First-principles data

## Ga4B3P7 in Cm, +3% uniaxial strain along [001]
PBE results
a-axis lattice constant: 15.86 angstrom
b: 3.552 angstrom
unit-cell parameter c: 9.093 angstrom
crystal density: 3.725 g/cm³
⟨d_NN⟩: 2.128 angstrom
min. Ga–1NN distance: 2.294 angstrom

## Cr2BiLaO6 in R3, under 5 GPa
PBE results
a-axis lattice constant: 5.517 angstrom
unit-cell parameter c: 13.20 angstrom
crystal density: 7.848 g/cm³
⟨d_NN⟩: 2.052 angstrom
⟨d⟩ from the Bi site to its 6 NNs: 2.430 angstrom

## ZnSeO4 (zinc selenate) in Cmcm
PBE results
a-axis lattice constant: 5.558 angstrom
b: 8.310 angstrom
unit-cell parameter c: 6.726 angstrom
crystal density: 4.455 g/cm³
⟨d_NN⟩: 1.735 angstrom
measured: a = 5.511, b = 8.11, c = 6.585 Å (powder, 302 K, on the paper's own axes)

## MgPbSe2 in R-3m, under 1 GPa
r²SCAN results
a-axis lattice constant: 4.072 angstrom
unit-cell parameter c: 20.46 angstrom
crystal density: 6.601 g/cm³
⟨d_NN⟩: 2.841 angstrom
⟨d⟩ from the Mg site to its 6 NNs: 2.770 angstrom

## Pb2SnTiS6 in Amm2, at 1 GPa
PBEsol results
a-axis lattice constant: 8.215 angstrom
b: 7.209 angstrom
unit-cell parameter c: 8.722 angstrom
crystal density: 4.973 g/cm³
⟨d_NN⟩: 2.407 angstrom
min. Ti–1NN distance: 2.212 angstrom

## In3P2As in P3m1, (0001)-plane biaxial strain: -1%
LDA results
a-axis lattice constant: 4.112 angstrom
unit-cell parameter c: 20.62 angstrom
crystal density: 5.294 g/cm³
⟨d_NN⟩: 2.531 angstrom
min. In–1NN distance: 2.520 angstrom
longest In–neighbour distance in the first coordination sphere: 2.605 angstrom

## ordered W0.5Mo0.5S0.5TeSe0.5 in Pmn21, (010)-plane biaxial strain: +3.6%
PBE+D3(BJ) results
a-axis lattice constant: 3.468 angstrom
b: 13.09 angstrom
unit-cell parameter c: 5.955 angstrom
crystal density: 7.935 g/cm³
⟨d_NN⟩: 2.569 angstrom
min. Mo–1NN distance: 2.434 angstrom

## Al7Ni in Cmmm
PBE results
a-axis lattice constant: 7.670 angstrom
b: 11.62 angstrom
unit-cell parameter c: 2.780 angstrom
crystal density: 3.320 g/cm³
⟨d_NN⟩: 2.631 angstrom
min. Al–1NN distance: 2.583 angstrom

## NaFeGe3O8 in P-1
PBE+U results
a-axis lattice constant: 7.623 angstrom
b: 7.815 angstrom
unit-cell parameter c: 8.279 angstrom

## Li2TaPO6 in P4/m, at 2 GPa
PBE results
a-axis lattice constant: 5.005 angstrom
unit-cell parameter c: 3.835 angstrom
crystal density: 5.563 g/cm³
⟨d_NN⟩: 1.880 angstrom
min. Li–1NN distance: 2.347 angstrom
longest Li–neighbour distance in the first coordination sphere: 2.502 angstrom

## MgGeN2 (magnesium germanium nitride) in R3m
PBEsol results
a-axis lattice constant: 3.200 angstrom
unit-cell parameter c: 16.20 angstrom
crystal density: 4.334 g/cm³
⟨d_NN⟩: 1.876 angstrom
measured: MgGeN2 (Pna21): density = 4.41 g/cm³ (X-ray density, X-ray powder diffraction)

## OsMnTi2 in Fm-3m, under 4.5 GPa
PBE results
a-axis lattice constant: 6.049 angstrom
crystal density: 10.23 g/cm³
⟨d_NN⟩: 2.619 angstrom
min. Mn–1NN distance: 2.619 angstrom
longest Mn–neighbour distance in the first coordination sphere: 2.619 angstrom
ΔV/V_0: -2.062 %